Formula, Symmetry, System, Method, Remark, Result, lab value
α-quartz-type carbon dioxide, -, at p = 4 GPa, DFT-PBEsol, -, atomic volume 7.0 Å^3/atom, "CO2 (Pa-3) at ambient pressure: volume 14.82 Å³/atom (150 K, diffraction)"
VCr2AlO6, R3, +2% biaxial (0001) strain at constant perpendicular cell length, PW91, not the ground state, maximum atom-resolved spin moment 2.930 μ_B, -
KLiNb2O6, R3m, "+1.6% biaxial strain in the (0001) plane, other dimensions held", SCAN, -, calculated Eg (direct) 2.476 eV, -
ZnCdW2O6, R3, at p = 10 GPa, DFT (LDA), -, density of electronic states g(E) within roughly 0.2 eV on either side of the Fermi level 0.431 states/eV per atom, -
CoNiSi4, R-3m, "under uniaxial strain of -2.4% in the [0001] direction, other dimensions fixed", DFT-r2SCAN, -, calculated band-gap energy 0.00 eV, -
ordered Sn0.25Si0.75, P3m1, with the lattice vectors of GeSi3, GFN1-xTB (tight binding), -, minimum optical phonon frequency ω_min at the Γ point (imaginary modes negative) 18.53 cm-1, -
w-boron arsenide, -, -, DFT-PBEsol, without LO-TO splitting, top zone-centre optical mode 701 cm-1, "BAs (zinc blende, F-43m): highest zone-centre phonon 698 cm⁻¹ (single crystal, 294 K, Raman spectroscopy)"
Al2NP, P-6m2, -, r2SCAN+rVV10, -, conduction-band effective mass 0.18 m0, -